Calculated properties

formula & symmetry & case & theory & result & experiment \\
\hline
monoclinic GaAlBP$_{3}$ & Cm & - & PBEsol & calculated E$_{g}$^dir 1.002 eV & - \\
trigonal HfZr$_{2}$S$_{2}$Se$_{4}$ & P3m1 & - & LDA & calculated E$_{g}$^dir 0.846 eV & - \\
Sr3PbO4 & Pm-3m & on the lattice of Sr3CaO4 & HSE06 & calculated E$_{g}$^dir 2.044 eV & - \\
tetragonal In$_{4}$Ga$_{2}$P$_{3}$As$_{3}$ & P$\bar{4}$m2 & - & HSE06 & calculated E$_{g}$^dir 1.078 eV & - \\
orthorhombic ordered Sc$_{0.5}$Ga$_{0.5}$YN$_{2}$ & Cmmm & fixed ScIn$_{2}$GaN$_{4}$ cell & LAK & calculated E$_{g}$^dir 0.967 eV & - \\
monoclinic InAlTeSe$_{2}$ & Cm & fixed InAlTeS$_{2}$ cell & HSE12s & calculated E$_{g}$^dir 1.292 eV; direction-averaged hole mass m$_{h}$ (harmonic mean) 0.496 m₀ & - \\
trigonal LiHf$_{2}$N$_{3}$ & P$\bar{3}$m1 & - & BEEF-vdW & calculated E$_{g}$^dir 2.747 eV & - \\
monoclinic La$_{7}$YO$_{12}$ & Pm & external pressure of 6 GPa & PBE0-1/3 & calculated E$_{g}$^dir 5.447 eV; median energy of optical transitions 11.63 eV & - \\
chalcopyrite CuAlS2 & I-42d & +2% biaxial strain in the (110) plane & PBEsol & calculated E$_{g}$^dir 1.617 eV & unstrained CuAlS2 (chalcopyrite, I-42d): band gap 3.46 eV \\
monoclinic Y$_{2}$ZnSnO$_{6}$ & C2/m & fixed Y$_{2}$ZnPtO$_{6}$ cell & r2SCANh & calculated E$_{g}$^dir 4.523 eV & - \\
cinnabar-type HgO & - & - & LDA & calculated E$_{g}$^dir 1.539 eV & - \\
Xe & P63/mmc & - & HSE06+D3 & calculated E$_{g}$^dir 7.382 eV & Xe (solid, Fm-3m): band gap 9.27 eV \\
orthorhombic CH$_{4}$P$_{2}$Se & P2$_{1}$2$_{1}$2 & external pressure of 0.5 GPa & HSE06+D3 & calculated E$_{g}$^dir 2.059 eV & - \\
trigonal LaYSn$_{2}$Sb$_{2}$O$_{12}$ & P31m & - & HSE06 & calculated E$_{g}$^dir 3.722 eV & - \\
Na2InBiI6 & R3 & +1% biaxial strain in the (0001) plane, other dimensions held & B3PW91 & calculated E$_{g}$^dir 2.729 eV & - \\
orthorhombic ordered Hg$_{0.25}$Zn$_{0.75}$Se$_{0.5}$Te$_{0.5}$ & Pmm2 & - & r2SCANh & calculated E$_{g}$^dir 1.293 eV & - \\
monoclinic Al$_{7}$P$_{6}$Sb & Cm & [010] axis strained uniaxially by +1.5% & PBEsol & calculated E$_{g}$^dir 0.576 eV & - \\
hexagonal MgSc$_{2}$HfO$_{6}$ & P$\bar{6}$m2 & - & HSE06 & calculated E$_{g}$^dir 2.215 eV & - \\
orthorhombic ordered Rb$_{0.5}$K$_{0.5}$CO & Cmcm & [010] axis strained uniaxially by -3% & LDA & calculated E$_{g}$^dir 2.006 eV & - \\
rhombohedral MgBe$_{4}$SSe$_{4}$ & R3m & - & HSE06 & calculated E$_{g}$^dir 3.915 eV & - \\
cubic La$_{3}$Cu$_{3}$Sb$_{4}$ & I$\bar{4}$3d & +0.75% (110) biaxial strain & HSE06 & calculated E$_{g}$^dir 0.540 eV; median energy of optical transitions 2.605 eV & - \\
tetragonal CuInTe$_{2}$ & I$\bar{4}$2d & - & GLLB-SC & calculated E$_{g}$^dir 0.704 eV & band gap 1.0 eV \\
triclinic Li$_{2}$HPS$_{4}$ & P1 & - & LDA & calculated E$_{g}$^dir 2.466 eV & - \\
α-AgGaO$_{2}$ & R$\bar{3}$m & - & TPSSh & calculated E$_{g}$^dir 2.777 eV & AgGaO2 (β, cristobalite structure, Pna21): band gap 2.18 eV \\